Relaxed structures from a DFT study of Se on O's site in GeO2 (P3121)

They can include metastable forms and reference structures, such as a clean host or a free molecule. Learned potentials proposed many of the starting structures, and made any amorphous part.

A periodic cell (Ge24O47Se), relaxed in r2SCAN with forces of up to 0.12 eV/Å left:
72
Lattice="-4.9875 -8.6387 0 -9.9751 0 0 0 0 -11.3487" pbc="T T T"
Ge -8.64 -6.314 -11.326
O -4.188 -4.606 -10.92
O -1.695 -0.343 -10.86
O -6.766 -0.236 -10.941
O -9.261 -4.733 -10.83
O -8.888 -7.48 -10.009
O -11.319 -2.977 -9.984
O -6.112 -2.737 -9.953
O -13.777 -7.235 -9.929
Ge -12.719 -8.577 -9.485
Ge -10.292 -4.297 -9.458
Ge -5.16 -4.164 -9.509
Ge -2.739 -0.06 -9.461
O -11.295 -5.654 -8.969
O -3.746 -1.419 -8.998
O -8.757 -1.287 -9.002
Se -6.943 -5.414 -8.901
O -11.687 -8.267 -8.081
O -4.136 -3.986 -8.078
O -6.741 -8.462 -7.997
O -9.375 -3.845 -8.021
Ge -11.073 -6.7 -7.565
Ge -3.561 -2.409 -7.55
Ge -8.613 -2.322 -7.578
Ge -6.14 -6.908 -7.383
O -9.383 -6.875 -7.086
O -6.949 -2.62 -7.082
O -4.422 -7.049 -7.03
O -1.913 -2.686 -7.019
O -11.909 -6.036 -6.158
O -4.434 -1.688 -6.195
O -9.406 -1.63 -6.159
O -6.884 -6.332 -5.874
Ge -13.581 -6.275 -5.66
Ge -11.064 -1.938 -5.653
Ge -6.101 -1.935 -5.692
Ge -8.619 -6.31 -5.589
O -4.273 -4.713 -5.201
O -6.739 -0.367 -5.204
O -1.753 -0.38 -5.187
O -9.181 -4.706 -5.14
O -6.285 -2.989 -4.285
O -8.922 -7.408 -4.239
O -13.759 -7.302 -4.235
O -11.227 -2.979 -4.239
Ge -5.259 -4.329 -3.781
Ge -7.739 -0.017 -3.791
Ge -2.781 -0.027 -3.796
Ge -10.206 -4.32 -3.749
O -3.765 -1.416 -3.371
O -11.274 -5.642 -3.3
O -8.774 -1.352 -3.298
O -6.327 -5.618 -3.249
O -11.709 -8.292 -2.395
O -6.752 -8.29 -2.402
O -4.229 -3.975 -2.387
O -9.193 -3.968 -2.346
Ge -11.101 -6.715 -1.907
Ge -6.131 -6.724 -1.889
Ge -8.562 -2.392 -1.884
Ge -3.583 -2.405 -1.926
O -9.431 -6.943 -1.422
O -4.456 -6.945 -1.389
O -6.883 -2.587 -1.398
O -1.91 -2.626 -1.427
O -4.38 -1.57 -0.588
O -6.971 -6.064 -0.49
O -11.922 -6 -0.517
O -9.392 -1.705 -0.485
Ge -6.046 -1.773 -0.067
Ge -3.618 -6.214 -0.017
Ge -11.076 -1.917 -0.028

A periodic cell (Ge24O47Se, charge +2), relaxed in r2SCAN with forces of up to 0.26 eV/Å left:
72
Lattice="-4.9875 -8.6387 0 -9.9751 0 0 0 0 -11.3487" pbc="T T T"
Ge -8.794 -6.363 -11.271
Ge -13.342 -6.111 -11.291
Ge -11.031 -1.92 -11.329
O -3.76 -4.422 -10.901
O -6.671 -0.325 -10.932
O -9.172 -4.742 -10.756
O -1.815 -0.402 -10.822
O -6.218 -2.981 -10.096
Se -6.038 -6.393 -9.99
O -8.937 -7.481 -9.917
O -11.204 -2.938 -9.904
O -13.438 -7.139 -9.842
Ge -5.066 -4.236 -9.691
Ge -7.613 -0.01 -9.481
Ge -10.231 -4.303 -9.396
Ge -2.905 -0.194 -9.446
O -11.281 -5.638 -8.971
O -3.893 -1.576 -9.028
O -8.746 -1.281 -9.029
O -4.417 -4.089 -8.05
O -6.909 -8.6 -7.975
O -11.618 -8.343 -8.045
O -9.239 -3.913 -7.995
Ge -11.18 -6.708 -7.57
Ge -8.624 -2.314 -7.6
Ge -3.742 -2.534 -7.538
O -6.982 -2.581 -7.053
O -9.524 -6.866 -7
O -2.074 -2.79 -7.008
O -4.656 -7.173 -6.904
Ge -6.328 -7.625 -6.666
O -12.107 -5.991 -6.252
O -9.567 -1.564 -6.287
O -4.477 -1.68 -6.184
O -7.059 -6.153 -6.068
Ge -3.749 -6.257 -5.651
Ge -1.189 -2.001 -5.72
Ge -6.16 -1.843 -5.683
Ge -8.772 -6.136 -5.602
O -1.737 -0.254 -5.281
O -4.416 -4.688 -5.22
O -6.828 -0.274 -5.243
O -9.283 -4.53 -5.141
O -8.874 -7.253 -4.218
O -13.85 -7.248 -4.184
O -11.313 -2.854 -4.202
O -6.316 -2.859 -4.242
Ge -12.778 -8.601 -3.796
Ge -5.287 -4.194 -3.762
Ge -7.737 -8.489 -3.735
Ge -10.276 -4.201 -3.703
O -11.257 -5.617 -3.351
O -3.636 -1.292 -3.354
O -8.815 -1.308 -3.313
O -6.353 -5.459 -3.102
O -11.691 -8.274 -2.44
O -6.606 -8.153 -2.425
O -4.165 -3.884 -2.439
O -9.268 -3.897 -2.301
Ge -11.015 -6.722 -1.998
Ge -8.583 -2.324 -1.886
Ge -3.498 -2.342 -1.926
Ge -5.973 -6.616 -1.848
O -9.318 -6.949 -1.486
O -6.894 -2.597 -1.478
O -1.84 -2.596 -1.413
O -4.332 -6.803 -1.29
O -4.373 -1.585 -0.593
O -11.684 -6.042 -0.517
O -9.371 -1.608 -0.471
O -6.965 -6.116 -0.294
Ge -6.042 -1.872 -0.119

A periodic cell (Ge24O47Se, charge +4), relaxed in r2SCAN with forces of up to 0.18 eV/Å left:
72
Lattice="-4.9875 -8.6387 0 -9.9751 0 0 0 0 -11.3487" pbc="T T T"
Ge -13.247 -6.294 -11.292
Ge -8.77 -6.265 -11.304
O -3.395 -4.537 -11.257
Ge -10.966 -1.837 -11.326
O -9.355 -4.688 -10.805
O -1.704 -0.325 -10.777
O -6.567 -0.652 -10.645
O -5.745 -3.495 -10.286
Ge -3.708 -3.284 -10.084
O -13.703 -7.378 -9.983
Se -6.199 -5.243 -10.041
O -11.535 -3.019 -10.029
O -8.77 -7.323 -9.885
Ge -10.435 -4.372 -9.427
Ge -7.791 -0.136 -9.445
Ge -2.803 -0.067 -9.421
O -3.726 -1.611 -9.081
O -11.452 -5.736 -9.036
O -8.938 -1.406 -9.021
O -3.946 -4.013 -8.44
O -11.823 -8.37 -8.023
O -9.515 -3.94 -8.002
O -6.911 -8.528 -7.924
Ge -11.295 -6.757 -7.576
Ge -8.8 -2.393 -7.553
Ge -3.702 -2.591 -7.41
O -7.111 -2.643 -7.132
O -9.626 -6.923 -7.042
O -2.044 -2.653 -6.891
O -4.682 -7.19 -6.798
Ge -6.363 -7.575 -6.576
O -4.623 -1.691 -6.256
O -12.127 -5.96 -6.246
O -9.562 -1.599 -6.157
O -7.173 -6.107 -6.097
Ge -6.326 -1.857 -5.761
Ge -8.893 -6.151 -5.649
Ge -3.747 -6.249 -5.599
Ge -1.191 -1.929 -5.542
O -4.436 -4.636 -5.333
O -6.946 -0.281 -5.304
O -9.451 -4.558 -5.178
O -1.777 -0.191 -5.166
O -6.402 -2.85 -4.297
O -8.969 -7.214 -4.211
O -13.806 -7.184 -4.096
O -11.394 -2.864 -4.081
Ge -5.31 -4.147 -3.863
Ge -12.782 -8.597 -3.787
Ge -10.345 -4.252 -3.676
Ge -7.797 -8.365 -3.62
O -11.333 -5.626 -3.199
O -6.307 -5.447 -3.175
O -8.866 -1.257 -3.25
O -3.742 -1.131 -3.151
O -4.154 -3.847 -2.556
O -11.581 -8.399 -2.498
O -6.635 -8.055 -2.337
O -9.251 -3.939 -2.334
Ge -10.928 -6.851 -1.998
Ge -3.412 -2.39 -1.971
Ge -5.92 -6.518 -1.854
Ge -8.601 -2.367 -1.916
O -9.199 -6.967 -1.504
O -6.899 -2.711 -1.491
O -1.754 -2.479 -1.432
O -4.314 -6.81 -1.29
O -11.556 -6.517 -0.385
O -9.271 -1.73 -0.383
O -6.93 -5.871 -0.309
O -4.256 -2.04 -0.326
Ge -6.083 -2.091 -0.103

A periodic cell (Ge24O47Se, charge +1, atomic moments summing to 0.7 μB), relaxed in r2SCAN:
72
Lattice="-4.9875 -8.6387 0 -9.9751 0 0 0 0 -11.3487" pbc="T T T"
O -4.187 -4.607 -10.943
O -1.703 -0.363 -10.879
O -6.767 -0.214 -10.94
O -9.261 -4.748 -10.842
O -11.301 -2.971 -9.966
O -6.137 -2.724 -9.968
O -8.785 -7.392 -9.939
O -13.778 -7.212 -9.912
Ge -12.726 -8.569 -9.483
Ge -10.283 -4.305 -9.464
Ge -5.099 -4.077 -9.546
Ge -2.74 -0.1 -9.484
O -11.296 -5.644 -8.958
O -3.757 -1.434 -8.988
O -8.763 -1.279 -9.003
Se -6.95 -5.393 -8.921
O -11.69 -8.271 -8.082
O -4.164 -3.976 -8.06
O -9.251 -3.884 -8.082
O -6.719 -8.463 -8.036
Ge -11.083 -6.705 -7.56
Ge -8.601 -2.315 -7.584
Ge -3.55 -2.406 -7.522
Ge -6.133 -6.963 -7.337
O -9.389 -6.872 -7.089
O -6.938 -2.66 -7.095
O -4.421 -7.041 -7.019
O -1.893 -2.671 -7.023
O -11.913 -6.034 -6.155
O -4.431 -1.696 -6.176
O -9.402 -1.637 -6.169
O -6.92 -6.211 -5.946
Ge -6.103 -1.959 -5.691
Ge -13.573 -6.277 -5.634
Ge -8.654 -6.286 -5.589
Ge -11.057 -1.925 -5.639
O -4.288 -4.724 -5.185
O -6.756 -0.392 -5.224
O -1.736 -0.35 -5.19
O -9.215 -4.684 -5.149
O -6.299 -3.005 -4.284
O -8.897 -7.388 -4.24
O -13.77 -7.326 -4.234
O -11.242 -2.962 -4.228
Ge -5.267 -4.332 -3.761
Ge -7.751 -0.049 -3.806
Ge -2.768 -0.014 -3.786
Ge -10.228 -4.313 -3.745
O -3.757 -1.4 -3.365
O -11.286 -5.653 -3.317
O -8.79 -1.379 -3.313
O -6.338 -5.62 -3.215
O -11.727 -8.313 -2.405
O -6.765 -8.276 -2.372
O -4.235 -3.966 -2.376
O -9.209 -3.988 -2.339
Ge -11.123 -6.733 -1.933
Ge -6.126 -6.721 -1.854
Ge -8.57 -2.409 -1.895
Ge -3.583 -2.396 -1.924
O -9.452 -7.003 -1.435
O -4.452 -6.948 -1.37
O -6.887 -2.592 -1.41
O -1.916 -2.646 -1.42
O -4.385 -1.574 -0.573
O -11.902 -6.005 -0.522
O -9.382 -1.718 -0.486
O -6.97 -6.088 -0.418
Ge -6.067 -1.75 -0.093
Ge -8.68 -6.328 -0.02
Ge -3.592 -6.22 -0.014
Ge -11.064 -1.937 -0.036

A periodic cell (Ge24O47Se, charge +3, atomic moments summing to 0.7 μB), relaxed in r2SCAN with forces of up to 0.25 eV/Å left:
72
Lattice="-4.9875 -8.6387 0 -9.9751 0 0 0 0 -11.3487" pbc="T T T"
Ge -8.577 -6.282 -11.265
O -4.248 -4.729 -11.12
O -1.726 -0.389 -10.863
O -6.675 -0.281 -10.861
O -9.11 -4.688 -10.795
Ge -5.88 -4.702 -10.502
O -6.453 -3.057 -10.368
O -13.72 -7.231 -9.946
O -11.244 -2.999 -9.942
O -8.496 -7.21 -9.778
Ge -7.767 -0.002 -9.494
Ge -10.223 -4.336 -9.448
Ge -2.7 -0.105 -9.431
O -8.829 -1.339 -9.071
O -11.239 -5.706 -9.031
O -3.865 -1.356 -9.003
O -4.292 -3.972 -8.227
O -9.19 -3.967 -8.052
O -6.621 -8.589 -8.022
O -11.832 -8.298 -8.03
Se -5.803 -4.792 -8.041
Ge -11.198 -6.724 -7.59
Ge -3.714 -2.372 -7.579
Ge -8.659 -2.339 -7.635
O -2.076 -2.736 -7.05
O -6.976 -2.493 -7.116
O -9.563 -7.019 -7.011
O -4.543 -7.224 -6.762
Ge -6.206 -7.734 -6.583
O -12.042 -5.907 -6.265
O -9.548 -1.639 -6.268
O -4.498 -1.671 -6.179
O -7.079 -6.283 -6.128
Ge -11.146 -2.074 -5.704
Ge -6.187 -1.798 -5.683
Ge -8.79 -6.26 -5.64
Ge -3.627 -6.251 -5.566
O -4.445 -4.703 -5.311
O -9.265 -4.632 -5.21
O -1.703 -0.323 -5.249
O -6.809 -0.238 -5.184
O -6.376 -2.92 -4.335
O -8.872 -7.303 -4.209
O -11.305 -2.966 -4.22
O -13.717 -7.155 -4.065
Ge -10.22 -4.29 -3.751
Ge -5.296 -4.205 -3.831
Ge -12.717 -8.568 -3.699
Ge -7.746 -8.534 -3.713
O -3.632 -1.351 -3.379
O -11.174 -5.698 -3.322
O -8.858 -1.226 -3.325
O -6.3 -5.534 -3.209
O -4.184 -3.909 -2.499
O -6.684 -8.16 -2.367
O -9.198 -3.922 -2.377
O -11.61 -8.289 -2.345
Ge -8.607 -2.318 -1.957
Ge -10.947 -6.721 -1.906
Ge -5.932 -6.638 -1.907
Ge -3.525 -2.38 -1.931
O -6.88 -2.457 -1.648
O -9.263 -6.974 -1.367
O -4.327 -7.048 -1.381
O -1.872 -2.639 -1.407
O -4.395 -1.613 -0.597
O -11.749 -5.986 -0.509
O -9.357 -1.689 -0.489
O -6.789 -5.899 -0.35
Ge -6.103 -1.779 -0.22
Ge -13.408 -6.283 -0.048
Ge -11.026 -1.95 0

A periodic cell (Ge24O47Se, charge +2), relaxed in r2SCAN with forces of up to 0.22 eV/Å left:
72
Lattice="-4.9875 -8.6387 0 -9.9751 0 0 0 0 -11.3487" pbc="T T T"
Ge -8.463 -6.541 -11.281
Ge -3.616 -6.175 -11.33
O -6.681 -0.189 -10.979
O -4.363 -4.639 -10.898
O -1.561 -0.5 -10.809
O -11.114 -3.28 -10.291
O -8.635 -5.016 -10.185
O -8.806 -7.731 -10.036
O -6.211 -2.708 -10.021
O -13.775 -7.247 -9.941
Ge -12.733 -8.621 -9.581
Ge -5.429 -4.215 -9.556
Ge -2.693 -0.335 -9.479
Ge -10.207 -4.381 -9.329
O -3.691 -1.715 -9.089
O -8.773 -1.351 -9.128
O -11.221 -5.762 -9.027
Se -7.315 -5.393 -8.759
O -11.806 -8.344 -8.087
O -4.482 -4.119 -8.045
O -1.756 -0.072 -7.996
O -9.55 -3.734 -7.849
Ge -11.192 -6.786 -7.575
Ge -3.747 -2.594 -7.554
Ge -8.666 -2.218 -7.602
O -9.514 -6.917 -7.051
O -2.109 -2.89 -6.96
O -7.065 -2.578 -7.003
O -4.571 -7.167 -6.879
Ge -6.208 -7.729 -6.679
O -12.04 -5.972 -6.267
O -4.514 -1.648 -6.281
O -9.616 -1.418 -6.33
O -7.033 -6.249 -6.173
Ge -11.151 -2.049 -5.749
Ge -6.159 -1.838 -5.676
Ge -8.742 -6.22 -5.633
Ge -3.685 -6.212 -5.65
O -1.752 -0.309 -5.317
O -4.342 -4.635 -5.246
O -6.725 -0.231 -5.226
O -9.219 -4.612 -5.149
O -6.295 -2.883 -4.257
O -8.862 -7.3 -4.24
O -13.765 -7.192 -4.183
O -11.181 -2.861 -4.213
Ge -7.753 -8.57 -3.789
Ge -12.672 -8.515 -3.779
Ge -5.255 -4.221 -3.78
Ge -10.181 -4.228 -3.7
O -3.663 -1.377 -3.44
O -8.681 -1.267 -3.368
O -11.243 -5.553 -3.269
O -6.287 -5.564 -3.268
O -6.645 -8.237 -2.48
O -11.634 -8.182 -2.389
O -4.171 -3.911 -2.422
O -9.123 -3.88 -2.34
Ge -3.495 -2.356 -1.962
Ge -8.409 -2.308 -1.975
Ge -5.996 -6.68 -1.935
Ge -11.117 -6.592 -1.844
O -1.806 -2.581 -1.537
O -6.735 -2.525 -1.496
O -4.333 -6.901 -1.433
O -9.415 -6.723 -1.369
O -4.282 -1.517 -0.614
O -9.23 -1.662 -0.546
O -6.826 -6.201 -0.438
O -11.915 -5.881 -0.45
Ge -10.897 -1.993 -0.131
Ge -5.962 -1.729 -0.116

A periodic cell (Ge24O47Se, charge +2), relaxed in r2SCAN with forces of up to 0.19 eV/Å left:
72
Lattice="-4.9875 -8.6387 0 -9.9751 0 0 0 0 -11.3487" pbc="T T T"
O -4.262 -4.725 -10.959
O -1.694 -0.399 -10.922
O -6.67 -0.298 -10.897
O -9.134 -4.63 -10.774
O -11.35 -3.027 -10.042
O -6.249 -2.904 -10.049
O -13.729 -7.289 -9.923
O -7.975 -6.985 -9.777
Ge -5.34 -4.349 -9.636
Ge -10.314 -4.324 -9.466
Ge -7.721 -0.026 -9.498
Ge -2.532 -0.153 -9.418
O -11.178 -5.804 -9.08
O -8.791 -1.35 -9.049
O -3.841 -1.252 -9.033
Se -7.096 -5.738 -8.616
O -4.409 -3.982 -8.167
O -11.729 -8.338 -8.056
O -9.489 -3.872 -7.984
O -1.548 -0.095 -7.959
Ge -3.79 -2.41 -7.653
Ge -11.128 -6.757 -7.586
Ge -8.709 -2.342 -7.598
O -7.073 -2.682 -7.051
O -2.151 -2.731 -7.07
O -9.455 -6.931 -7.022
O -4.517 -7.189 -6.786
Ge -6.215 -7.554 -6.697
O -11.971 -5.964 -6.259
O -4.575 -1.632 -6.29
O -9.576 -1.609 -6.24
O -7.034 -6.226 -5.877
Ge -1.239 -2 -5.765
Ge -6.22 -1.889 -5.716
Ge -3.6 -6.224 -5.601
Ge -8.787 -6.226 -5.543
O -4.285 -4.638 -5.281
O -1.773 -0.265 -5.332
O -9.295 -4.602 -5.158
O -6.83 -0.309 -5.236
O -11.325 -2.894 -4.258
O -6.308 -2.919 -4.285
O -8.955 -7.321 -4.165
O -13.669 -7.156 -4.106
Ge -7.765 -8.556 -3.791
Ge -5.239 -4.24 -3.842
Ge -12.687 -8.575 -3.743
Ge -10.264 -4.206 -3.721
O -3.674 -1.366 -3.428
O -11.187 -5.625 -3.253
O -6.225 -5.611 -3.345
O -8.768 -1.258 -3.286
O -6.681 -8.213 -2.46
O -4.187 -3.933 -2.459
O -11.588 -8.274 -2.389
O -9.199 -3.897 -2.354
Ge -5.978 -6.665 -1.967
Ge -3.537 -2.378 -1.976
Ge -11.026 -6.699 -1.859
Ge -8.522 -2.328 -1.908
O -6.839 -2.568 -1.478
O -1.854 -2.62 -1.513
O -4.369 -7.039 -1.387
O -9.394 -7.039 -1.202
O -6.821 -5.876 -0.603
O -4.337 -1.637 -0.584
O -11.87 -5.963 -0.498
O -9.344 -1.701 -0.473
Ge -8.464 -6.098 -0.075
Ge -11.029 -1.977 -0.086
Ge -6.018 -1.843 -0.095
Ge -13.525 -6.289 -0.012

A periodic cell (Ge54O107Se), relaxed in r2SCAN with forces of up to 0.16 eV/Å left:
162
Lattice="7.4813 -4.3193 -11.3487 0 8.6387 -11.3487 7.4813 4.3193 11.3487" pbc="T T T"
O 8.029 5.902 -18.383
O 8.02 2.627 -17.519
Ge 6.359 2.351 -17.007
O 5.707 3.905 -16.509
O 6.179 1.319 -15.586
O 8.689 5.67 -15.591
Ge 7.228 -0.008 -15.11
Ge 4.695 4.283 -15.112
Ge 9.73 4.326 -15.147
O 8.709 2.965 -14.707
O 6.121 7.337 -14.605
O 11.168 7.294 -14.648
O 8.24 0.379 -13.715
O 5.718 4.694 -13.732
O 10.733 4.67 -13.733
Ge 8.889 1.954 -13.272
Ge 11.355 6.241 -13.241
Ge 6.334 6.264 -13.222
O 5.565 1.712 -12.716
O 3.052 6.033 -12.74
O 8.01 6.018 -12.745
O 8.075 2.768 -11.932
O 10.525 6.937 -11.848
O 5.527 6.977 -11.822
Ge 8.868 -1.881 -11.357
Ge 6.413 2.544 -11.407
Ge 8.853 6.705 -11.353
Ge 3.852 6.748 -11.336
O 8.293 -0.276 -10.911
O 10.76 3.977 -10.868
O 5.697 4.082 -10.934
O 3.207 8.318 -10.867
O 8.228 8.276 -10.865
O 13.224 8.268 -10.84
O 8.674 5.641 -9.954
O 8.666 -2.916 -9.936
O 11.18 1.348 -9.948
O 6.374 1.591 -9.935
O 3.664 5.704 -9.923
O 13.662 5.656 -9.945
Ge 7.328 0.165 -9.495
Ge 9.743 4.33 -9.467
Ge 4.724 4.368 -9.481
Ge 7.233 8.647 -9.455
Ge 2.207 8.688 -9.458
Ge 12.177 8.557 -9.447
O 3.698 3.018 -9.006
O 8.723 2.987 -8.982
O 11.147 7.208 -8.982
O 6.192 7.319 -8.963
O 1.169 7.353 -8.967
Se 5.526 -1.092 -8.917
O 8.369 0.382 -8.086
O 5.748 4.693 -8.08
O 3.235 9.025 -8.062
O 8.251 9.005 -8.053
O 10.72 4.644 -8.03
O 13.166 8.806 -7.988
Ge 3.849 1.987 -7.58
Ge 8.924 1.965 -7.557
Ge 1.373 6.279 -7.577
Ge 6.38 6.254 -7.569
Ge 11.363 6.205 -7.541
Ge 6.311 -2.6 -7.389
O 5.517 1.715 -7.087
O 3.045 6.038 -7.085
O 8.05 6.008 -7.071
O 10.586 1.719 -7.046
O 13.027 5.935 -7.043
O 10.511 -1.679 -6.177
O 8.043 2.63 -6.179
O 3.052 2.687 -6.167
O 5.552 6.943 -6.17
O 10.544 6.936 -6.156
O 13.062 2.643 -6.138
O 5.57 -2.031 -5.877
Ge 8.848 -1.949 -5.674
Ge 1.383 2.41 -5.68
Ge 6.367 2.396 -5.698
Ge 3.876 6.72 -5.686
Ge 8.869 6.701 -5.668
Ge 3.837 -2.011 -5.58
Ge 11.392 2.407 -5.638
O 8.165 -0.393 -5.219
O 0.745 3.969 -5.175
O 5.745 3.967 -5.2
O 10.742 3.969 -5.157
O 3.258 8.297 -5.205
O 8.233 8.271 -5.191
O 3.282 -0.4 -5.144
O 1.207 1.338 -4.287
O 6.166 1.338 -4.296
O 8.679 5.65 -4.262
O 3.689 5.661 -4.283
O 6.184 9.972 -4.271
O 11.185 1.336 -4.25
O 11.022 9.855 -4.226
Ge 2.236 0.009 -3.777
Ge 7.182 -0.01 -3.8
Ge 12.212 -0.013 -3.779
Ge 4.728 4.324 -3.802
Ge 9.719 4.321 -3.76
Ge 7.226 8.64 -3.788
O 3.688 2.993 -3.307
O 8.662 2.992 -3.303
O 13.664 2.98 -3.286
O 6.175 7.314 -3.309
O 11.163 7.252 -3.27
O 8.667 11.641 -3.292
O 13.238 0.336 -2.385
O 3.23 0.379 -2.367
O 8.213 0.354 -2.414
O 5.736 4.683 -2.395
O 8.234 9.006 -2.383
O 10.729 4.652 -2.347
Ge 3.878 1.945 -1.897
Ge 8.835 1.919 -1.911
Ge 13.832 1.916 -1.887
Ge 11.366 6.218 -1.858
Ge 6.366 6.252 -1.912
Ge 8.864 10.575 -1.896
O 0.545 1.721 -1.384
O 5.547 1.698 -1.404
O 10.503 1.664 -1.424
O 3.069 6.02 -1.404
O 8.046 6.028 -1.438
O 5.547 10.333 -1.402
O 3.063 2.647 -0.497
O 8.034 2.617 -0.499
O 12.956 2.593 -0.519
O 5.565 6.943 -0.498
O 10.534 6.92 -0.467
O 8.042 11.267 -0.494
Ge 11.296 2.314 0.01
Ge 6.364 2.389 0.002
Ge 3.89 6.719 -0.005
Ge 8.844 6.718 -0.023
Ge 6.372 11.027 -0.003
O 10.663 3.89 0.509
O 5.742 3.961 0.488
O 8.225 8.288 0.475
O 11.058 1.171 1.35
O 6.183 1.334 1.407
O 8.604 5.65 1.362
Ge 4.738 4.335 1.892
Ge 9.643 4.336 1.885
Ge 7.225 8.647 1.888
O 3.697 3.004 2.378
O 8.634 2.986 2.39
O 6.176 7.324 2.385
O 5.745 4.7 3.296
O 10.567 4.785 3.32
O 8.248 9.021 3.276
Ge 3.874 1.948 3.782
Ge 8.869 1.938 3.79
Ge 6.369 6.27 3.789
O 5.545 1.702 4.275
O 10.558 1.749 4.268
O 8.045 6.038 4.267
O 8.052 2.616 5.201
Ge 6.372 2.389 5.676
O 5.733 3.955 6.158

A periodic cell (Ge54O107Se, charge +2), relaxed in r2SCAN with forces of up to 0.11 eV/Å left:
162
Lattice="7.4813 -4.3193 -11.3487 0 8.6387 -11.3487 7.4813 4.3193 11.3487" pbc="T T T"
O 7.853 5.705 -18.268
Ge 6.184 5.243 -18.007
O 7.938 2.678 -17.653
Ge 6.35 2.226 -17.086
O 5.764 3.971 -16.659
O 6.196 1.408 -15.552
O 8.691 5.66 -15.584
Ge 9.753 4.329 -15.128
Ge 4.683 4.357 -15.134
Ge 7.224 0.053 -15.036
O 8.739 2.964 -14.679
O 6.205 7.277 -14.684
O 11.215 7.354 -14.575
O 5.812 4.67 -13.84
O 8.282 0.399 -13.685
O 10.775 4.678 -13.739
Ge 6.433 6.238 -13.279
Ge 8.95 1.971 -13.234
Ge 11.394 6.237 -13.216
O 5.586 1.715 -12.815
O 3.081 5.997 -12.792
O 8.09 5.952 -12.781
O 8.079 2.73 -11.896
O 5.596 6.887 -11.875
O 10.556 6.878 -11.798
Ge 6.398 2.48 -11.443
Ge 3.921 6.663 -11.388
Ge 8.88 6.597 -11.333
O 8.688 -0.137 -10.921
O 5.709 4 -10.909
O 8.253 8.171 -10.857
O 3.323 8.25 -10.934
O 10.76 3.906 -10.839
O 13.145 8.193 -10.814
O 6.261 1.361 -10.08
O 8.627 5.501 -9.971
O 3.677 5.641 -9.966
Se 6.315 -1.981 -9.861
O 11.293 1.302 -9.94
O 13.709 5.633 -9.918
Ge 7.424 0.11 -9.691
Ge 9.674 4.174 -9.474
Ge 4.713 4.306 -9.473
Ge 2.4 8.63 -9.488
Ge 7.207 8.563 -9.493
Ge 12.056 8.395 -9.443
O 8.687 2.784 -9.023
O 3.681 2.959 -9.005
O 11.043 7.044 -8.995
O 6.154 7.244 -9.005
O 1.25 7.376 -9.018
O 8.141 0.254 -8.088
O 5.719 4.647 -8.062
O 3.392 8.931 -8.06
O 8.176 8.965 -8.069
O 10.603 4.496 -7.997
O 13.084 8.638 -8.008
Ge 8.845 1.799 -7.56
Ge 3.831 1.958 -7.554
Ge 6.351 6.218 -7.577
Ge 1.401 6.283 -7.643
Ge 11.238 6.061 -7.53
O 5.503 1.699 -7.085
O 3.033 6.021 -7.066
O 8.025 6.003 -7.079
O 10.505 1.555 -7.026
O 12.919 5.815 -7.031
O 10.429 -1.721 -6.296
O 8.035 2.557 -6.192
O 13.001 2.587 -6.151
O 3.026 2.69 -6.157
O 5.551 6.948 -6.185
O 10.504 6.912 -6.174
O 5.412 -1.916 -6.146
Ge 8.815 -2.011 -5.709
Ge 3.698 -1.924 -5.68
Ge 6.355 2.385 -5.701
Ge 11.323 2.352 -5.676
Ge 3.881 6.731 -5.688
Ge 8.819 6.713 -5.672
Ge 1.362 2.439 -5.641
O 8.147 -0.437 -5.299
O 3.202 -0.325 -5.193
O 10.713 3.941 -5.216
O 0.634 3.975 -5.156
O 5.788 3.976 -5.214
O 3.237 8.299 -5.215
O 8.229 8.296 -5.187
O 6.176 1.313 -4.302
O 3.71 5.669 -4.287
O 8.669 5.658 -4.262
O 11.055 9.918 -4.3
O 1.199 1.415 -4.201
O 11.192 1.375 -4.205
O 6.186 10.006 -4.224
Ge 7.226 -0.02 -3.85
Ge 2.233 0.059 -3.758
Ge 9.714 4.321 -3.809
Ge 4.775 4.352 -3.817
Ge 7.225 8.659 -3.776
Ge 12.239 0.056 -3.706
O 3.764 2.985 -3.355
O 11.245 7.25 -3.396
O 8.684 2.976 -3.33
O 6.2 7.312 -3.305
O 8.684 11.679 -3.273
O 13.616 3.121 -3.059
O 8.308 0.306 -2.491
O 3.319 0.377 -2.409
O 5.771 4.69 -2.398
O 10.742 4.666 -2.407
O 8.258 9.02 -2.389
O 13.266 0.433 -2.289
Ge 4.041 1.922 -1.978
Ge 8.897 1.875 -1.976
Ge 11.385 6.232 -1.939
Ge 6.415 6.251 -1.908
Ge 8.879 10.588 -1.892
Ge 13.956 1.955 -1.794
O 5.714 1.681 -1.488
O 10.592 1.665 -1.447
O 3.13 6.023 -1.402
O 8.093 6.008 -1.431
O 5.588 10.309 -1.392
O 0.628 1.79 -1.229
O 8.163 2.504 -0.494
O 3.296 2.631 -0.548
O 5.628 6.95 -0.488
O 10.572 6.953 -0.548
O 8.059 11.294 -0.493
O 12.979 2.522 -0.235
Ge 6.463 2.348 -0.028
Ge 1.661 2.508 0.046
Ge 3.964 6.682 0.009
Ge 8.901 6.715 -0.032
Ge 6.403 10.988 0.017
Ge 11.136 2.248 0.103
O 5.881 3.929 0.479
O 8.273 8.277 0.482
O 10.716 3.865 0.585
O 11 1.098 1.428
O 6.202 1.279 1.353
O 8.69 5.67 1.381
O 1.552 1.48 1.475
Ge 4.851 4.283 1.873
Ge 9.664 4.329 1.947
Ge 7.254 8.598 1.888
O 3.801 2.954 2.337
O 8.612 2.985 2.371
O 6.201 7.288 2.398
O 5.82 4.645 3.306
O 10.68 4.695 3.338
O 8.253 9.018 3.287
Ge 3.921 1.907 3.749
Ge 8.755 1.908 3.766
Ge 6.373 6.235 3.806
O 5.564 1.728 4.33
O 10.437 1.674 4.253
O 8.048 6.033 4.313
O 8.035 2.638 5.204
Ge 6.367 2.432 5.731
O 5.761 4.006 6.236
